{"formula": "Ga2Al4O8(O2)", "sg": "Pnnm", "xc": "hybrid DFT (HSE06)", "theoretical minimum vertical gap between the valence and conduction bands [eV]": 5.72}
{"formula": "monoclinic calcium niobium oxide CaNbO₄", "sg": "P2₁/c, no. 14", "xc": "hybrid DFT (HSE06)", "theoretical minimum vertical gap between the valence and conduction bands [eV]": 2.79, "theoretical Eg (with SOC) [eV]": 2.79, "calculated density [g cm⁻³]": 3.98, "decomposition energy (negative if stable) [meV/atom]": 205}
{"formula": "LiCl", "sg": "P63mc", "lab value": "LiCl (Fm-3m): band gap = 9.4 eV, density = 2.1 g/cm³ (given as relative density)", "xc": "hybrid DFT (HSE06)", "theoretical minimum vertical gap between the valence and conduction bands [eV]": 7.33, "calculated density [g cm⁻³]": 1.71, "decomposition energy (negative if stable) [meV/atom]": -1950}
{"formula": "KHoW2O8", "sg": "C2/c", "xc": "hybrid DFT (HSE06)", "remark": "4f levels left out", "theoretical minimum vertical gap between the valence and conduction bands [eV]": 5.25, "theoretical Eg (with SOC) [eV]": 5.16}
{"formula": "tetragonal SrMg₃SiN₄", "sg": "I4₁/a, no. 88", "lab value": "optical gap = 3.9 eV (tetragonal, UCr4C4-type)", "xc": "hybrid DFT (HSE06)", "theoretical minimum vertical gap between the valence and conduction bands [eV]": 4.11, "theoretical Eg (with SOC) [eV]": 3.76}
{"formula": "defect chalcopyrite mercury gallium selenide", "lab value": "smallest direct gap = 1.95 eV (thiogallate, 300 K, optical)", "xc": "hybrid DFT (HSE06)", "theoretical minimum vertical gap between the valence and conduction bands [eV]": 1.77}
{"formula": "triclinic Tl₂SiSe₃", "sg": "P1̄, no. 2", "xc": "hybrid DFT (HSE06)", "theoretical minimum vertical gap between the valence and conduction bands [eV]": 2.20}
{"formula": "hexagonal Tl₃AsO₄ (thallium(I) arsenate)", "sg": "P6₃, no. 173", "xc": "hybrid DFT (HSE06)", "theoretical minimum vertical gap between the valence and conduction bands [eV]": 3.59}
{"formula": "CdSb2Se4", "sg": "C2/m", "xc": "hybrid DFT (HSE06)", "theoretical minimum vertical gap between the valence and conduction bands [eV]": 1.64, "theoretical Eg (with SOC) [eV]": 1.37}
{"formula": "Ga2SeO6", "sg": "P42/mnm", "xc": "hybrid DFT (HSE06)", "theoretical minimum vertical gap between the valence and conduction bands [eV]": 2.42, "theoretical Eg (with SOC) [eV]": 2.42}
{"formula": "orthorhombic cesium cadmium selenide Cs₂CdSe₂", "sg": "Ibam, no. 72", "xc": "hybrid DFT (HSE06)", "theoretical minimum vertical gap between the valence and conduction bands [eV]": 2.97, "theoretical Eg (with SOC) [eV]": 2.85}
{"formula": "trigonal scandium indium oxide Sc₂In₄O₉", "sg": "P3̄c1, no. 165", "xc": "DFT (PBEsol)", "theoretical minimum vertical gap between the valence and conduction bands [eV]": 2.51}
{"formula": "RuIn3", "sg": "P42/mnm", "xc": "hybrid DFT (HSE06)", "theoretical minimum vertical gap between the valence and conduction bands [eV]": 1.08, "theoretical Eg (with SOC) [eV]": 0.54}
{"formula": "YWN3", "sg": "C2/c", "xc": "hybrid DFT (HSE06)", "theoretical minimum vertical gap between the valence and conduction bands [eV]": 3.54}
{"formula": "hexagonal CaAl₂O₄ (monocalcium aluminate)", "sg": "P6₃22, no. 182", "xc": "hybrid DFT (HSE06)", "theoretical minimum vertical gap between the valence and conduction bands [eV]": 5.11}
{"formula": "chalcopyrite-type CuPN₂", "xc": "r²SCAN+rVV10", "theoretical minimum vertical gap between the valence and conduction bands [eV]": 2.35}
{"formula": "rhombohedral lead bismuth telluride Pb₃Bi₂Te₆", "sg": "R3̄m, no. 166", "xc": "hybrid DFT (HSE06)", "theoretical minimum vertical gap between the valence and conduction bands [eV]": 1.00, "theoretical Eg (with SOC) [eV]": 0.00}
{"formula": "M'-type erbium tantalate", "xc": "hybrid DFT (HSE06)", "remark": "4f levels left out", "theoretical minimum vertical gap between the valence and conduction bands [eV]": 6.14}
{"formula": "monoclinic KNdGeS₄", "sg": "P2₁, no. 4", "xc": "hybrid DFT (HSE06)", "remark": "4f levels left out", "theoretical minimum vertical gap between the valence and conduction bands [eV]": 3.50}
{"formula": "HfSe2IBr", "sg": "C2", "xc": "HSE06+D3", "theoretical minimum vertical gap between the valence and conduction bands [eV]": 1.98, "theoretical Eg (with SOC) [eV]": 1.80, "calculated density [g cm⁻³]": 6.39, "decomposition energy (negative if stable) [meV/atom]": 28}
{"formula": "DyTiO3Cl", "sg": "C2/m", "xc": "hybrid DFT (HSE06)", "remark": "4f levels left out", "theoretical minimum vertical gap between the valence and conduction bands [eV]": 4.95, "theoretical Eg (with SOC) [eV]": 4.91}
{"formula": "cubic HfOS (hafnium oxysulfide)", "sg": "P2₁3, no. 198", "xc": "hybrid DFT (HSE06)", "theoretical minimum vertical gap between the valence and conduction bands [eV]": 4.77, "theoretical Eg (with SOC) [eV]": 3.89, "calculated density [g cm⁻³]": 8.22, "decomposition energy (negative if stable) [meV/atom]": 2}
{"formula": "monoclinic Cd₄GeS₆ (cadmium thiogermanate)", "sg": "Cc, no. 9", "lab value": "band gap = 2.49 eV (single crystal, direct, photocurrent quantum yield spectra), band gap = 2.52 eV, density = 4.67 g/cm³ (monoclinic, calculated from X-ray cell)", "xc": "hybrid DFT (HSE06)", "theoretical minimum vertical gap between the valence and conduction bands [eV]": 2.45, "theoretical Eg (with SOC) [eV]": 2.44, "calculated density [g cm⁻³]": 4.47, "decomposition energy (negative if stable) [meV/atom]": 13}
{"formula": "PbCuF6", "sg": "P-1", "xc": "hybrid DFT (HSE06)", "theoretical minimum vertical gap between the valence and conduction bands [eV]": 2.81}